Mg2ZnAsClI2 (space group Pm, #6) was studied in hybrid DFT (HSE06), where its theoretical energy gap equals 2.86 eV.
Within DFT (r2SCAN), Cd3ZnS4 (space group R3m) is found to have a static relative permittivity of 9.2.
Within hybrid DFT (HSE06), Zr5Ta (space group P-62m, #189) (in the Ti5Ta lattice) (remark: doubtful: differences from other cells or methods may come from unequal k-meshes, smearings or other settings) is found to have an electronic DOS in a window of about ±0.2 eV centered on the Fermi energy of 0.855 states/eV per atom.
Measurements on MgO (Fm-3m) find a volume of 9.33 Å³/atom (diffraction). Within DFT (r2SCAN), wurtzite MgO (space group P63mc, #186) is found to have a V/N of 11.7 Å^3/atom.
Within DFT-PBEsol, Ni2Ge (space group Pmmn, #59) is found to have a dimensionless electron–phonon coupling λel-ph of 0.200 and a mean free path of electrons at 300 K of 11.45 nm.
Mg6InSn (space group P-6m2) was studied in DFT-PBEsol (remark: without LO-TO splitting), where its highest-frequency Γ mode without LO–TO splitting equals 258 cm⁻¹.
Within r2SCAN+SOC, PdNiO2 (space group R-3m, #166) (-1% (0001) biaxial strain) is found to have a V/N of 10.4 Å^3/atom.
LaNi2Ga (space group P63/mmc, #194) was studied in PET-OMat-S (machine-learned potential) (remark: without LO-TO splitting), where its highest-frequency Γ mode without LO–TO splitting equals 234 cm⁻¹.